First-principles data

formula & space group & system & method & computed bandgap energy [eV] & observed \\
\hline
iron digermanide (FeGe$_2$) & No. 136 & - & HSE06 & 0.64 & FeGe2 (I4/mcm): band gap 0 eV (metallic, no gap) \\
IrBiTe & P213 & - & DSH & 0.86 & - \\
BaCa$_2$PSb & No. 99 & - & SCAN & 1.90 & - \\
LaCu3Si & P4mm & - & HSE06 & 0.00 & - \\
In$_4$GeSb$_2$S & No. 121 & - & HSE06 & 0.25 & - \\
BaCd$_5$ & No. 191 & - & r2SCAN+SOC & 0.00 & - \\
NaRbKSb & No. 216 & - & HSEsol & 0.56 & - \\
Ti2CCl2 & P-3m1 & - & r2SCAN+SOC & 0.00 & - \\
HfPt & P4/nmm & - & WC & 0.00 & - \\
zinc germanium dinitride (ZnGeN$_2$) & No. 166 & (10-10) biaxial strain, ε = +1% & PBEsol & 0.60 & unstrained ZnGeN2 (Pna21): band gap 3.2 eV (powder, diffuse reflectance at room temperature) \\
bismuth orthoniobate (BiNbO$_4$) & No. 36 & - & MGGAC & 2.95 & BiNbO4 (phase not stated): band gap 2.6 eV \\
Cd$_2$Si$_2$P$_3$Bi & No. 5 & - & evGW0@r2SCAN & 1.10 & - \\
Cd$_3$Se$_2$Te & No. 156 & - & HSE06 & 0.98 & - \\
SrMnGe & No. 129 & uniaxial strain ∥ [001]: -2% & AM05 & 0.00 & - \\
YInO3 & Pnma & +0.8% biaxial strain in the (010) plane & DD-r2SCANH & 5.27 & unstrained YInO3 (P63cm): band gap 3.8 eV (powder, diffuse reflectance edge) \\
tetragonal barium dioxide & - & uniaxial strain ∥ [001]: +1.5% & HSE06 & 3.80 & - \\
BeZnI$_4$ & No. 23 & - & HSE06+D3 & 4.32 & - \\
CdSnPAs & I212121 & - & HSE06 & 0.71 & - \\
Zr$_5$Ru & No. 65 & - & HISS & 0.00 & - \\
Os$_6$AlSi & No. 123 & using the Ni$_6$AlSi cell parameters & HSE06 & 0.00 & - \\
La6LuScO2 & Fm-3m & +0.5% biaxial strain in the (001) plane & HISS+SOC & 0.00 & - \\
ordered In$_{0.75}$Al$_{0.25}$As$_{0.5}$Sb$_{0.5}$ & No. 25 & - & r2SCAN & 0.27 & - \\
Ag$_3$Tl$_2$BiO$_6$ & No. 12 & (100) biaxial strain, ε = -0.8% & HSE06 & 2.10 & - \\
WMo$_2$Se$_2$Te$_4$ & No. 187 & (0001) biaxial strain, ε = -4.5% & mBEEF & 0.39 & - \\
Li6TePo2 & Immm & - & r2SCAN+D3(BJ)-ATM & 2.65 & - \\
Be2Zn3S2Se3 & R3m & - & optB86b-vdW & 1.93 & - \\
chalcostibite copper antimony disulphide & - & under an applied pressure of 4 GPa & PBEsol & 0.55 & CuSbS2 (Pnma) at ambient pressure: band gap 1.5 eV (approximate) \\
wurtzite aluminum monophosphide & - & (0001) biaxial strain, ε = +2% & DSH & 2.67 & unstrained AlP (zincblende, F-43m): band gap 2.45 eV (298 K, indirect) \\
Li$_2$YAlSeS$_3$ & No. 6 & using the Li$_2$YScSeS$_3$ cell parameters & PBEsol & 1.28 & - \\
LiCu$_3$TiS$_4$ & No. 215 & - & r2SCAN & 1.72 & band gap 2.23 eV (powder, diffuse reflectance) \\
LaPtC2 & Amm2 & - & HSE06 & 0.00 & - \\
RbKCd2As2 & P-3m1 & on the lattice of RbKCd2P2 & PBEsol & 0.00 & - \\